Within HSE06+D3(BJ), S5Te3Ti4 (space group No. 156) (remark: doubtful: it includes the strain energy of another functional's geometry) is found to have a formation energy of -1.23 eV/atom. BiKMg2RbSb (space group No. 38) was studied in SevenNet-0 (machine-learned potential), where its formation energy equals -0.54 eV/atom. Within BLYP, CaH6IrNa (space group No. 129) (+0.8% equibiaxial strain in (001)) is found to have a computed smallest direct gap of 3.463 eV. Fe2Rh3Pt2 (space group C2/m) was studied in r2SCAN (remark: not the ground state), where its density equals 13.75 g/cm³, its mean distance to the nearest neighbour equals 2.639 Å, its lattice constant a equals 8.468 Å, its lattice constant b equals 3.835 Å, its lattice constant c equals 6.122 Å and its β of the conventional cell equals 99.95 °. Ir8MoNiTa2 (space group No. 156) was studied in SOGGA, where its density of states within about 0.4 eV of the Fermi level equals 0.821 states/eV per atom. CuPd2Ta (space group No. 139) was studied in r2SCAN, where its density of states within about 0.2 eV of the Fermi level equals 0.490 states/eV per atom, its mean Fermi velocity equals 2.735 10⁵ m/s, its shear modulus (Hill average) equals 75.66 GPa, its Young's modulus (Hill average) equals 203.5 GPa, its elastic constant C11 equals 262.2 GPa and its elastic constant C12 equals 210.8 GPa. PbSeTe2Zn2 (space group No. 156) (at a pressure of 2 GPa) was studied in r2SCAN, where its lattice constant a equals 4.228 Å, its lattice constant c equals 23.26 Å, its density equals 6.199 g/cm³, its mean distance to the nearest neighbour equals 2.637 Å and its mean distance from the Zn site to its 4 nearest neighbours equals 2.570 Å. AsCdCs2H (space group No. 11) was studied in HSE06, where its mean electron effective mass equals 0.38 m_e. InB3N4 (space group Cm) was studied in r2SCAN, where its mean electron effective mass equals 0.39 m_e. Al4AsGa2Sb5 (space group No. 156) was studied in PBEsol, where its elastic constant C33 equals 108.5 GPa, its elastic constant C44 equals 27.45 GPa, its Poisson's ratio (Hill average) equals 0.265, its Vickers hardness (empirical estimate) equals 4.673 GPa, its longitudinal speed of sound in a polycrystal equals 4.586 km/s and its transverse speed of sound in a polycrystal equals 2.592 km/s. MgS2Zn (space group No. 115) (-0.75% equibiaxial strain in (001)) was studied in GW (G0W0 from HSE06), where its computed band gap equals 4.64 eV. FeLa2LiO6 (space group No. 148) (uniaxially strained by -1.5% along [0001]) was studied in PBEsol (remark: not the ground state), where its mean electron effective mass equals 1.08 m_e. Experiment gives Mg3N2 (Ia-3) a band gap of 2.8 eV. Within HSE12, Mg3N2 (space group No. 194) is found to have a computed smallest direct gap of 2.855 eV. Within HISS, K2NiCl5 (space group I4mm) (on the lattice of Rb2NiCl5) is found to have a computed band gap of 2.08 eV. CLa2NNi4Sb2 (space group No. 12) (uniaxially strained by +1.5% along [010]) was studied in PBEsol, where its volume equals 16.2 Å³/atom. LaRu2Si2 (space group No. 139) was studied in r2SCAN, where its volume equals 17.9 Å³/atom.